Computed values

Task: estimate the r²SCAN result for CsZnInTe3 (C2/c).
Answer: K0 22 GPa

Q: What does r²SCAN give for Cs2K4Pd3C6 (C2221)?
A: The K0 is 36 GPa.

Q: What does r²SCAN give for Ti5MoB4C2N2 (R-3m)?
A: The K0 is 282 GPa.

Task: estimate the r²SCAN result for TiMo₂ (I4/mmm, #139).
Answer: K0 203 GPa

Q: What does r²SCAN give for Ba₃Al₈SnTe₁₆ (C2, #5)?
A: The K0 is 21 GPa.

Task: estimate the r²SCAN+rVV10 result for ordered Mg₀.₂₅Cd₀.₇₅Sb₂ (C222, #21).
Answer: K0 36 GPa

Task: estimate the r²SCAN+rVV10 result for 2H-MoSe₂.
Answer: K0 50 GPa
As measured, it has a bulk modulus of 45.7 GPa (2H, high-pressure X-ray diffraction).

Q: What does r²SCAN give for NbMnB₄ (P6/mmm, #191)?
A: The K0 is 218 GPa.

Q: What does r²SCAN give for Y2Ag7O2IBr7Cl (I4mm)?
A: The K0 is 41 GPa.

Task: estimate the r²SCAN+U result for V₃O₇ (R3m, #160).
Answer: K0 19 GPa

Task: estimate the r²SCAN result for Al4SiO8 (P-4m2).
Answer: K0 217 GPa
Experiment gives Al4SiO8 (mullite, Pbam) a bulk modulus of 166.5 GPa (single crystal, 298 K, derived from single-crystal elastic constants, resonant ultrasound spectroscopy).

Q: What does r²SCAN give for CaAl3 (R-3m)?
A: The K0 is 64 GPa.

Task: estimate the r²SCAN+rVV10 result for LiBa₂InTe₃ (P3̄m1, #164).
Answer: K0 30 GPa

Q: What does r²SCAN give for PdAsP (Cc, #9)?
A: The K0 is 103 GPa.

Task: estimate the PBEsol result for Mo₂ReSi (P4₂/mmc, #131).
Answer: K0 291 GPa

Task: estimate the r²SCAN+rVV10 result for PdPt₂P₆ (Pnnm, #58).
Answer: K0 176 GPa